Task: estimate the DFT (r2SCAN) result for Ge<sub>2</sub>HfO<sub>16</sub>ThZr<sub>4</sub> in #3.
Answer: volume 11.6 Å³ per atom

Q: What does DFT (r2SCAN) give for Ca<sub>3</sub>Mg<sub>5</sub>Zn<sub>10</sub> in #9?
A: The net magnetic moment is 0.00 μB per atom.

Q: What does r²SCAN+rVV10 give for pyrostilpnite silver thioantimonite?
A: The shear modulus is 11 GPa and the Young's modulus is 31 GPa.

Q: What does hybrid DFT (HSE06) give for Cd<sub>2</sub>OS in #122?
A: The volume is 20.3 Å³ per atom.

Q: What does DFT (r2SCAN) give for AsHf<sub>4</sub>Si<sub>3</sub>Te<sub>4</sub> in #25?
A: The resistivity at 300 K is 17.9 μΩ cm.

Q: What does r²SCAN+U give for Cu<sub>3</sub>Mn<sub>3</sub>O<sub>8</sub> in #96?
A: The bulk modulus is 168 GPa.

Task: estimate the DFT (r2SCAN) result for pyrochlore O<sub>7</sub>Pb<sub>2</sub>Rh<sub>2</sub>.
Answer: volume 12.0 Å³ per atom

Q: What does hybrid DFT (HSE06) give for O<sub>3</sub>SZr<sub>2</sub> in #54?
A: The calculated band gap is 2.02 eV.

Task: estimate the r²SCAN+U+rVV10 result for Br<sub>4</sub>CdMnPb<sub>2</sub>S<sub>2</sub> in #12.
Answer: volume 26.5 Å³ per atom

Task: estimate the strained cells' levels (r²SCAN, without spin-orbit coupling) result for Mo<sub>2</sub>SeTe<sub>3</sub> in #194 (temperature: 900, bands: hse06, carriers: electrons, doping: 19).
Answer: electrons' deformation potential 0.9 eV

Task: estimate the DFT (r2SCAN) result for the InLiPb<sub>2</sub>(100) surface in #123.
Answer: surface energy 0.39 J/m²

Task: estimate the DFT (r2SCAN) result for As<sub>2</sub>Co<sub>2</sub>K in #139.
Answer: density 5.33 g/cm³, energy above competing phases -53 meV/atom, cohesive energy 3.58 eV/atom and states at Fermi level 0.36 per eV per atom

Q: What does DFT (r2SCAN) give for yttrium manganese hydride (YMn2H) in #5?
A: The net magnetic moment is 0.00 μB per atom.

Task: estimate the DFT (r2SCAN) result for AsCuLuPZn in #156.
Answer: net magnetic moment 0.00 μB per atom

Q: What does hybrid DFT (HSE06) give for Ba<sub>3</sub>Ir<sub>2</sub>O<sub>9</sub> in #194?
A: The calculated least direct gap is 2.19 eV, the density is 7.61 g/cm³ and the energy above competing phases is -16 meV/atom.

Q: What does DFT (r2SCAN) give for CdCsKSiTe<sub>4</sub> in #15 (temperature: 300)?
A: The lattice thermal conductivity along c at 300 K by the Boltzmann equation in r2SCAN is 0.21 W/(m K).

Q: What does r²SCAN, of the electrons alone, at long wavelengths give for germanium disulfide (GeS<sub>2</sub>) in #137?
A: The birefringence is 0.229 and the refractive index is 2.372.
In the lab, GeS2 (amorphous) shows a refractive index of 2.2 (at 589 nm).

Task: estimate the r²SCAN+rVV10 result for C<sub>9</sub>Si<sub>7</sub> in #156.
Answer: density 3.25 g/cm³, energy above competing phases 203 meV/atom and cohesive energy 6.52 eV/atom

Task: estimate the r²SCAN+rVV10 result for As<sub>2</sub>Ga<sub>2</sub>Ge<sub>2</sub>Mg in #166.
Answer: formation energy -0.30 eV per atom

Task: estimate the r²SCAN+rVV10 result for Y2Ge2O7 in P43212.
Answer: bulk modulus 151 GPa

Q: What does DFT (r2SCAN) give for CoNi2 in Cmcm?
A: The net magnetic moment is 1.12 μB per atom.

Q: What does r²SCAN+rVV10 give for the Mg<sub>2</sub>SnTe<sub>4</sub>(100) surface in #82?
A: The ionization potential is 5.49 eV.

Task: estimate the hybrid DFT (HSE06) result for lithium vanadium disulfide (LiVS<sub>2</sub>) in #12.
Answer: calculated band gap 1.78 eV

Task: estimate the DFT (r2SCAN) result for GeSi<sub>4</sub>W<sub>7</sub> in #129.
Answer: density 13.99 g/cm³, energy above competing phases 51 meV/atom, cohesive energy 6.63 eV/atom and states at Fermi level 0.32 per eV per atom

Task: estimate the r²SCAN+U result for nickel sesquioxide (Ni<sub>2</sub>O<sub>3</sub>) in #11.
Answer: density 5.43 g/cm³, energy above competing phases 149 meV/atom and states at Fermi level 0.21 per eV per atom
Experimentally, Ni2O3 (phase not stated) has a density of 4.83 g/cm³.

Q: What does DFT (r2SCAN) give for 2H-silver nickelate in #194?
A: The volume is 11.3 Å³ per atom.
When AgNiO2 (R-3m) is measured, the volume is 11.45 Å³/atom (diffraction).

Task: estimate the DFT (r2SCAN) result for As<sub>2</sub>CuGa<sub>3</sub>Se<sub>2</sub> in #115.
Answer: bulk modulus 71 GPa

Q: What does BEEF-vdW give for Al<sub>3</sub>BiLa<sub>2</sub>O<sub>9</sub> in #165?
A: The calculated band gap is 3.70 eV.

Task: estimate the hybrid DFT (HSE06) result for Ge<sub>2</sub>SeZn in #31.
Answer: calculated least direct gap 1.19 eV, density 5.15 g/cm³ and energy above competing phases 127 meV/atom

Task: estimate the DFT (r2SCAN) result for Fe<sub>25</sub>Ge<sub>12</sub>Hf<sub>11</sub> in #123.
Answer: formation energy -0.11 eV per atom

Task: estimate the Boltzmann equation in r²SCAN result for BeO<sub>3</sub>Pt in #167 (temperature: 300).
Answer: mean lattice thermal conductivity at 300 K by the Boltzmann equation in r2SCAN 25.10 W/(m K), lattice thermal conductivity in r2SCAN at 300 K in the worst direction 23.0 W/(m K), ratio of the best direction's lattice thermal conductivity to the worst's at 300 K by the Boltzmann equation in r2SCAN 1.27, mean width of the phonons, as a share of their frequency, at 300 K by the Boltzmann equation in r2SCAN 1.11 % and share of the lattice thermal conductivity that is tunnelling between modes at 300 K by the Boltzmann equation in r2SCAN 1.48 %

Q: What does hybrid DFT (HSE06) give for Cs<sub>3</sub>STe<sub>3</sub>V in #62?
A: The calculated least direct gap is 1.94 eV.